DFT results

Co2PtPd (P4/mmm, #123); PBEsol+DMFT; largest lasting moment of a d shell in the paramagnet: 1.724 μB; largest instantaneous moment of a d shell: 1.940 μB
CrGa2S4 (P-3m1, #164), ε_biax = +1.5% in the (0001) plane, all other strains zero; rVV10; net moment: 0.5 μB/atom
hcp Ti; SCAN; volume: 17 Å³/atom; vs experiment: volume 17.66 Å³/atom (diffraction)
ordered Zr2Si0.5Sn0.5 (I422, #97); DFT (r2SCAN); density: 6.683 g/cm³; mean distance to the nearest neighbour: 2.863 Å; lattice constant a: 6.806 Å; lattice constant c: 5.490 Å; mean distance from the Si site to its 10 nearest neighbours: 2.887 Å
Sc3N2 (P-3m1, #164), (0001) biaxial strain, ε = +1%; DFT-PBEsol; volume: 14 Å³/atom
B2NP (P-4m2, #115); PBEsol on HSE06 bands with spin–orbit coupling; electron mobility at 300 K (mean over directions): 680.7 cm²/(V s); electron mobility at 300 K (in the basal plane): 837.4 cm²/(V s); electron mobility at 300 K (along c): 367.4 cm²/(V s); hole mobility at 300 K (mean over directions): 477.2 cm²/(V s); hole mobility at 300 K (in the basal plane): 485.0 cm²/(V s); hole mobility at 300 K (along c): 461.6 cm²/(V s)
NaGdSe2 (R-3m); mTASK; net moment: 1.8 μB/atom
Nb4CN2 (I-4m2, #119); DFT-PBEsol; bulk modulus: 290 GPa
Zn6TiO8 (Fm-3m, #225); optPBE-vdW (remark: without LO-TO splitting); top optical phonon: 593 cm-1
CaLa2ZrO6 (R3); DFT (r2SCAN); static permittivity: 21
TaW2Ge6 (C222, #21); DFT-PBEsol; energy of formation: -0.1 eV/atom
ordered K0.5Na0.5TaO3 (Fm-3m, #225), (001) biaxial strain, ε = -3%; HSE06+BSE; binding energy of the lowest direct exciton: 0.463 eV; refractive index at 589 nm with excitons: 2.292
SrMgCu2Hg2 (P-3m1); PET-OMAD-S (machine-learned potential); bulk modulus: 57 GPa
Ta2AuAl (P4/mmm, #123); hybrid DFT (HSE06); bulk modulus: 188 GPa
LiAlS2 (R-3m, #166); hybrid DFT (HSE06) (remark: doubtful); hole mass (harmonic mean over directions): 0.728 m_e
ZrTaAlC (P-6m2, #187); hybrid DFT (HSE06) (remark: doubtful: it includes the strain energy of another functional's geometry); energy of formation: -0.7 eV/atom
Ga2BSb3 (Imm2); DFT-PBEsol (remark: without LO-TO splitting); top optical phonon: 539 cm-1
Be5Zn (F-43m, #216); DFT (r2SCAN); energy of formation: 0.1 eV/atom
LaInO3 (P63/mmc), -3% uniaxial strain along [11-20], other dimensions held; hybrid DFT (HSE06); calculated band gap: 3.8 eV
ScMgPt2Al (I-4m2, #119); DFT (r2SCAN) (remark: without LO-TO splitting); top optical phonon: 407 cm-1
Mo2SnS6 (P-3m1, #164); r²SCAN+rVV10; density: 4.750 g/cm³; mean distance to the nearest neighbour: 2.465 Å; lattice constant a: 3.398 Å; lattice constant c: 17.58 Å; mean distance from the Mo site to its 6 nearest neighbours: 2.445 Å
CrFe4Cu (F-43m); DFT (r2SCAN); volume: 13 Å³/atom
Sc4LiCu (Cmmm, #65); SCAN+rVV10 (remark: doubtful: the run may have ended in a false, metastable or unconverged electronic or spin state); density of states within about 0.2 eV of the Fermi level: 1.581 states/eV per atom
LaAgTe (P4/nmm), +1.5% uniaxial strain along [100]; r²SCAN+SOC; density of states within about 0.2 eV of the Fermi level: 0.218 states/eV per atom; energy relative to the unstrained cell: 0.909 meV/atom; uniaxial stress, positive in tension: 0.612 GPa